Calculated properties

GGA-PBE predicts that Cd4HgS5 (I-4m2) (remark: doubtful) has a static relative permittivity of 13.2.

PBE+D3(BJ) predicts that Sb substituting for Zr (SbZr) in ordered Hf0.5Zr0.5S2 (P-3m1) (1 in 4) has a lattice parameter along the a axis of 3.643 angstrom, a c of 11.46 angstrom, a ⟨d_NN⟩ (dopant site, 6-fold coordination) of 2.587 angstrom and a ΔV_atom/V_atom of 1.213 %.

LDA predicts that BiSbBr6 (R3) has a m_e* of 0.62 m₀.

r²SCAN predicts that the (11-20) surface of NbSi3C4 (R3m) (6.3 Å film) has a surface energy of 2.27 J/m².

GGA-PBE predicts that a neutral H interstitial defect (H_{i}) in Ca2Y2CAs2 (P-6m2) (28-atom cell) (remark: doubtful: the average over energy may be far from the value at the Fermi level itself, and can even change the other way) has an electronic DOS in a window of about ±0.4 eV centered on the Fermi energy of 0.182 states/eV per atom.

GGA-PBEsol predicts that CsRbSnCl6 (F-43m) has a static relative permittivity of 7.4.

GGA-PBE gives Ru4Co2CuNiAl4 (C2/m) an electronic DOS in a window of about ±0.4 eV centered on the Fermi energy of 0.938 states/eV per atom, an electron spin polarization in an energy window around E_F of -14.81 %, a maximum local spin moment of 0.961 Bohr magnetons and a ΔE_mix vs. Cmmm Ru2CoCuAl2 and Cmmm Ru2CoNiAl2 of 0.488 meV atom⁻¹.

r²SCAN predicts that C substituting for N (CN) (next to 3 Nb and 3 Ta) in ordered Ta0.4Nb0.6N (P-6m2) (20% C) has an electronic DOS in a window of about ±0.4 eV centered on the Fermi energy of 0.264 states/eV per atom.

r2SCANh predicts that ordered Al2Mg0.5Zn0.5O4 (F-43m) (remark: doubtful: it includes the strain energy of another functional's geometry) has a ΔE_mix vs. Fd-3m Al2ZnO4 and Fd-3m Al2MgO4 of -1.336 meV atom⁻¹.

GGA-PBE predicts that the (110) surface of RuFe (Pm-3m) (6.3 Å film) has a total magnetic moment per atom of 1.58 μ_B/atom.

GGA-PBEsol predicts that La3GaBr3 (Pm-3m) has an electronic DOS in a window of about ±0.4 eV centered on the Fermi energy of 0.351 states/eV per atom.

HSE06@PBE predicts that ordered AgI0.5Br0.5 (P4/nmm) has a computed minimum vertical band gap of 3.320 eV.

HSE06+D3(BJ) gives SnSSe (P21/m) a computed band-gap energy of 1.30 eV. As measured, SnSSe (alloy, P-3m1) has a band gap of 1.59 eV (nanostructure, diffuse reflectance).

rSCAN predicts that In3AlGa2N6 (P31m) (remark: doubtful: it includes the strain energy of another functional's geometry) has a formation enthalpy of -0.48 eV/atom.

PBE+D4 gives a neutral native S interstitial (S_{i}) in ordered In0.25Ga0.75Se0.75S0.25 (P3m1) (32-atom cell) (remark: doubtful) a computed widest band gap in the vicinity of the Fermi level of 0.659 eV.

PET-OMAD-S (machine-learned potential) predicts that the (100) surface of SrN2 (I4/mmm) (13.5 Å film) has a surface energy of 0.57 J/m².

LDA gives C substituting for N (CN) (site 3 of 16) in ordered Si2.25Ge0.75N4 (P1) (1 in 16) a net spin magnetization integrated over the cell of 1 Bohr magnetons and a maximum local spin moment of 0.221 Bohr magnetons.

LDA gives LiAg3 (I4/mmm) an electronic DOS in a window of about ±0.2 eV centered on the Fermi energy of 0.285 states/eV per atom and an average band velocity magnitude at E_F of 10.88 10⁵ m/s.

PBE0@PBE gives a neutral O vacancy (site 2 of 6) in Hf2ZrMoO8 (Amm2) (24-atom cell) a computed energy separation between the highest filled and lowest empty states of 2.848 eV, a net spin magnetization integrated over the cell of 4 Bohr magnetons and a maximum local spin moment of 1.631 Bohr magnetons.

GGA-PBE gives a neutral Y vacancy in YAlO3 (R32) (40-atom cell) a net spin magnetization integrated over the cell of 3 Bohr magnetons and a maximum local spin moment of 0.376 Bohr magnetons.

rVV10 predicts that a neutral Mo monovacancy (VMo) (site 1 of 4) in ordered MoSe0.5Te1.5 (P3m1) (36-atom cell) has a mean radial displacement of the defect's first coordination shell (positive outward) of -0.079 angstrom and a maximum displacement of a host atom from its unrelaxed position of 0.102 angstrom.

r2SCAN+D3(BJ) predicts that a freestanding sheet of MoSeTe (R3m) (3 layers) has a ⟨d_NN⟩ of 2.597 angstrom, a vertical height h between the lowest and highest atoms of 16.98 angstrom and an average interlayer spacing of 6.763 angstrom.

GGA-PBEsol predicts that a neutral O monovacancy (VO) (2-fold site) in Sr3As2O8 (R-3m) (52-atom cell, from the pure elements) (remark: doubtful: it includes the strain energy of another functional's geometry) has a defect formation enthalpy ΔH_f of 2.71 eV.

PET-OMat-S+D3(BJ) (machine-learned potential) gives S substituting for P (SP) in BaCa2PAs (P4mm) (1 in 6) an energy of substitution of -1.66 eV.

GGA-PBE gives the ordered Hf0.5Ti0.5N (110) surface (P4/mmm) (6.6 Å film) (remark: doubtful: the k-mesh, or the interpolation on it, may be too coarse) an electronic DOS in a window of about ±0.2 eV centered on the Fermi energy of 0.434 states/eV per atom.

r2SCAN+D4 gives BiInSe2Te (R3m) a computed minimum vertical band gap of 0.693 eV.

GGA-PBE gives Ta substituting for Zr (TaZr) in Zr4Co7Ge6 (Im-3m) (1 in 8) an energy of substitution of 1.39 eV.

r²SCAN predicts that a neutral Y-on-Tb antisite in TbYGa4 (P6/mmm) (24-atom cell) has a net spin magnetization integrated over the cell of 18.24 Bohr magnetons and a maximum local spin moment of 6.030 Bohr magnetons.

LDA gives the Mg2PCl (11-20) surface (P-6m2) (9.0 Å film) (remark: doubtful: it includes the strain energy of another functional's geometry) a surface energy of 0.23 J/m².

PET-MAD-S 1.6 (machine-learned potential) predicts that the (110) surface of rock-salt PbSe (Fm-3m) (17.5 Å film) has a surface energy of 0.33 J/m².

GGA-PBE gives Tl2Ti2AsPSe10 (Cm) (remark: doubtful) a directional harmonic mean hole mass ⟨1/m_h*⟩⁻¹ of 1.254 m₀.

GGA-PBE predicts that a (100) slab of ordered Sn0.5Si0.5 (about 11 Å thick, with Ge for the outermost Si) (remark: doubtful) has an electronic DOS in a window of about ±0.2 eV centered on the Fermi energy of 0.385 states/eV per atom.